{"formula": "InSiTe₃", "sg": "No. 162", "xc": "hybrid DFT (HSE06)", "calculated E_gap [eV]": 0.78}
{"formula": "BeGeN2", "sg": "Pna21", "xc": "hybrid DFT (HSE06)", "calculated E_gap [eV]": 5.06, "lab value": "BeGeN2 (Pmc21): band gap 4.9 eV (powder, diffuse reflectance)"}
{"formula": "MgGa₂GeN₄", "sg": "No. 121", "xc": "hybrid DFT (HSE06)", "calculated E_gap [eV]": 3.47}
{"formula": "AgCuZnGeTe₄", "sg": "No. 82", "xc": "hybrid DFT (HSE06)", "calculated E_gap [eV]": 0.94}
{"formula": "Sc2Mo3O12", "sg": "Pbcn", "xc": "r2SCAN+U", "calculated E_gap [eV]": 4.08}
{"formula": "Cu3SbS4", "sg": "Pmn21", "xc": "HSE06+D3", "calculated E_gap [eV]": 0.89, "lab value": "Cu3SbS4 (famatinite, I-42m): band gap 0.74 eV (298 K)"}
{"formula": "Sr₂CaWO₆", "sg": "No. 14", "xc": "hybrid DFT (HSE06)", "calculated E_gap [eV]": 4.70, "lab value": "band gap 3.6 eV (powder, diffuse reflectance)"}
{"formula": "InGeSe", "sg": "No. 166", "xc": "hybrid DFT (HSE06)", "calculated E_gap [eV]": 0.75}